{"formula": "scheelite-type barium tungstate", "sg": "I41/a", "experimental value": "formation enthalpy = -1703 kJ/mol (298 K)", "xc": "DFT (PBEsol)", "E_f [eV per atom]": -2.70}
{"formula": "zinc-blende InSb", "sg": "F-43m", "experimental value": "formation enthalpy = -30.5 kJ/mol (298.15 K)", "xc": "DFT (PBEsol)", "E_f [eV per atom]": -0.07}
{"formula": "Tl2O", "sg": "R-3m", "experimental value": "formation enthalpy = -179 kJ/mol", "xc": "DFT (PBEsol)", "E_f [eV per atom]": -0.56}
{"formula": "pyrite-type RuS2", "sg": "Pa-3", "experimental value": "formation enthalpy = -47 kcal/mol (298 K)", "xc": "B3LYP", "E_f [eV per atom]": -0.69}